Calculated properties

Y2Pd4Sn [R-3m], (10-11) slab, 3.9 Å slab / WC (remark: doubtful: it includes the strain energy of another functional's geometry) / surface energy σ 1.60 J m-2
CaAgSb [Pnma], (010) surface, 9.1 Å film / LDA (remark: doubtful: it includes the strain energy of another functional's geometry) / surface energy σ 0.93 J m-2
MnAlB [C2/m], neutral Al vacancy, 36-atom cell / r2SCAN+rVV10 / theoretical electronic gap between occupied and empty levels 0.000 eV
Nb8C3N5 [Amm2], Cl substituting for C (site 2 of 3), 1 in 6 / r2SCAN / unit cell dimension a 3.006 angstrom / lattice parameter b 11.60 angstrom / c 10.41 angstrom / mean dopant-site bond length (CN = 6) 2.371 angstrom / relative change in volume per atom 2.283 %
orthorhombic CaTiO3 [Pnma], Sc substituting for Ca, 1 in 8 / r2SCAN / ΔE_sub -0.07 eV
Ca4Pd2Au [R-3m] / HSE12s / electronic DOS in a window of about ±0.4 eV centered on the Fermi energy 0.408 states/eV per atom
ordered Sn0.0625Ge0.75Si0.1875 [Pm], B incorporated on the Ge sublattice (site 9 of 12), substituted fraction x = 1/24 / HSE06 / theoretical largest E_g near the Fermi energy 0.508 eV / theoretical electronic gap between occupied and empty levels 0.000 eV
ordered TiRhAs0.25P0.75 [P-43m] / PET-OMAD-S (machine-learned potential) / mean atomic volume 15.6 Å³ per atom
VPt2SSe5 [Cm] / r2SCAN+D3(BJ) / largest atomic spin magnetic moment 1.266 μ_B
ScNiNO [Pmmm], neutral O self-interstitial, 32 atoms per supercell, pure elements as reference / PBEsol / formation energy E_f 0.34 eV
Fe4Co5 [I4/mmm], Ru incorporated on the Fe sublattice, substituted fraction x = 1/12 / r2SCAN+rVV10 / electronic DOS in a window of about ±0.4 eV centered on the Fermi energy 0.588 states/eV per atom / spin polarization ratio near the Fermi energy -52.55 % / total magnetization of the cell 61.51 μ_B / largest atomic spin magnetic moment 3.013 μ_B
Mn2FeGaC [P2/m], Ge incorporated on the C sublattice, substituted fraction x = 1/6 / r2SCAN / unit cell dimension a 3.865 angstrom / lattice parameter b 4.000 angstrom / c 4.017 angstrom / mean dopant-site bond length (CN = 6) 2.450 angstrom / relative change in volume per atom 3.195 %
W2CoPt5 [Amm2] / r2SCAN / ρ 19.73 g cm⁻³ / ⟨d_NN⟩ 2.657 angstrom / unit cell dimension a 4.541 angstrom / lattice parameter b 5.447 angstrom / c 9.540 angstrom / average bond length from Co to its 12 closest atoms 2.745 angstrom
YZnPO [C2/m] / HSE06 / theoretical band gap E_g 2.06 eV
CsCl-type RuAl, Zr incorporated on the Al sublattice, substituted fraction x = 1/16 / MACE-MPA-0 (machine-learned potential) / ΔE_sub 0.23 eV
CaZrV2O8 [I-4m2], W incorporated on the vanadium sublattice (site 1 of 2), substituted fraction x = 1/6 / HSE06 (remark: doubtful: it includes the strain energy of another functional's geometry) / ΔE_sub 3.10 eV
La2ZnO4 [C2/m], S incorporated on the O sublattice (site 4 of 4), with 4.17% sulfur / HSE06 / theoretical largest E_g near the Fermi energy 4.345 eV / theoretical electronic gap between occupied and empty levels 4.345 eV
Mn2Co4AlSn [C2/m] / HSE06 / electronic DOS in a window of about ±0.4 eV centered on the Fermi energy 0.441 states/eV per atom / spin polarization ratio near the Fermi energy -46.00 % / largest atomic spin magnetic moment 3.986 μ_B
ZrSnS3Te [P3m1], neutral interstitial Li atom, cell size N_atoms = 24 / r2SCAN / electronic DOS in a window of about ±0.4 eV centered on the Fermi energy 0.246 states/eV per atom
ordered TiMoS3.5Te0.5 [P3m1], neutral Te-on-S antisite defect (site 6 of 7), 36 atoms per supercell, pure elements as reference / r2SCAN+D3(BJ)-ATM (remark: doubtful: it includes the strain energy of another functional's geometry) / formation energy E_f 1.24 eV
Sc6MnGa5 [Immm], (001) slab, 6.9 Å slab / PBEsol / surface energy σ 1.42 J m-2
ordered In0.25Ga0.75Se0.875S0.125 [Cm] / r2SCAN+D4 / harmonic average of the effective mass of holes over crystal directions 0.333 mₑ
ordered HfSb0.25As0.5P0.25 [P-6m2], (11-20) slab, 9.4 Å slab / vdW-DF3-opt1 / E_vac − E_F 4.23 eV
Sr3Mn2FeO9 [P3m1], Sc incorporated on the Sr sublattice (site 2 of 3), substituted fraction x = 1/9 / LDA (remark: doubtful: it includes the strain energy of another functional's geometry) / ΔE_sub -0.40 eV
HfVO4 [P21/c], (001) surface, 14.6 Å film / r2SCAN / surface energy σ 1.04 J m-2
chalcopyrite MgSiP2 [I-42d], Re incorporated on the Si sublattice, substituted fraction x = 1/8 / evGW0@r2SCAN (remark: doubtful) / theoretical largest E_g near the Fermi energy 0.761 eV [measured: undoped MgSiP2 (chalcopyrite, I-42d): band gap = 2.03 eV]
Sn2TiO4 [P42/mbc], Rh substituting for Ti, 1 in 4 / mBEEF (remark: doubtful: it includes the strain energy of another functional's geometry) / ΔE_sub 6.83 eV
MgLa3Ag4 [P4/mmm] / PBEsol / electronic DOS in a window of about ±0.4 eV centered on the Fermi energy 0.907 states/eV per atom
Y6FeSb2 [P-62m] / PBEsol / unit cell dimension a 8.117 angstrom / c 4.084 angstrom [measured: a = 8.158, c = 4.193 Å (diffraction)]
ordered Mg0.5Zn0.5O [C222], neutral O-site vacancy (site 1 of 2), 24 atoms per supercell, pure elements as reference / LAK (remark: doubtful: it includes the strain energy of another functional's geometry) / formation energy E_f 5.40 eV
Hf3Zr2Mn [Cmmm], (100) surface, 9.7 Å film / rev-vdW-DF2 / theoretical band gap E_g 0.00 eV
ordered BeSn0.5Ge0.5P2 [I-4] / HSE06 / theoretical largest E_g near the Fermi energy 1.657 eV / theoretical electronic gap between occupied and empty levels 1.657 eV